First-principles data

Task: estimate the PBEsol result for zircon (ZrSiO4).
Answer: volume 10.9 Å3/atom
Experimentally, it has a volume of 10.90 Å³/atom (diffraction).

Task: estimate the PET-MAD-S 1.6 (machine-learned potential) result for RbPbI3 (rubidium lead iodide) (space group Cmcm, #63).
Answer: volume 44.4 Å3/atom

Task: estimate the MACE-MPA-0 (machine-learned potential) result for PbCaO2 (lead calcium oxide) (space group P-6m2, #187).
Answer: volume 16.2 Å3/atom

Task: estimate the SevenNet-0 (machine-learned potential) result for FeCl3 (iron chloride) (space group Pm-3m, #221) (pressurized to 4 GPa).
Answer: volume 21.3 Å3/atom
Measurements on FeCl3 (R-3) at ambient pressure find a volume of 23.12 Å³/atom (diffraction).

Q: What does PET-OMat-S (machine-learned potential) give for ZrVC2 (zirconium vanadium carbide) (space group R-3m, #166)?
A: The volume is 10.9 Å3/atom.

Q: What does PBE give for 4H-SiC?
A: The volume is 10.5 Å3/atom.
Measurements on SiC (R3m) find a volume of 10.34 Å³/atom (diffraction).

Q: What does PET-OMat-S (machine-learned potential) give for RuCoNi2Si8 (ruthenium cobalt nickel silicide) (space group Cm, #8)?
A: The volume is 13.7 Å3/atom.

Q: What does MACE-MPA-0 (machine-learned potential) give for InGaAl2O6 (indium gallium aluminum oxide) (space group R3, #146)?
A: The volume is 10.0 Å3/atom.